Calculated properties

Task: estimate the r2SCAN result for kieserite-type H2FeSO5 (+0.75% shear strain between [100] and [010]) (remark: not the ground state).
Answer: theoretical bandgap 1.13 eV

Task: estimate the r2SCAN result for hexagonal nickel selenide in P6_3/mmc (at 7.5 GPa) (remark: without LO-TO splitting).
Answer: highest Γ-point phonon frequency 246 cm⁻¹

Task: estimate the PBE result for δ-MoN in P63mc (+2.25% uniaxial strain along [0001]).
Answer: lattice constant a 5.708 Å, c lattice constant 5.800 Å, calculated density 8.925 g/cm³, average nearest-neighbour interatomic distance 2.158 Å, shortest N nearest-neighbour distance 2.139 Å and longest N–neighbour distance in the first coordination sphere 2.253 Å
In the lab, unstrained MoN (hexagonal delta, P63mc) shows a = 5.742, c = 5.619 Å (powder XRD). In the lab, unstrained MoN (hexagonal) shows a density of 9.2 g/cm³ (298 K).

Task: estimate the PBEsol result for La3FeAl2O9 in P4/mmm (-2% biaxial strain in the (110) plane).
Answer: net magnetic moment μ 0.15 μB/atom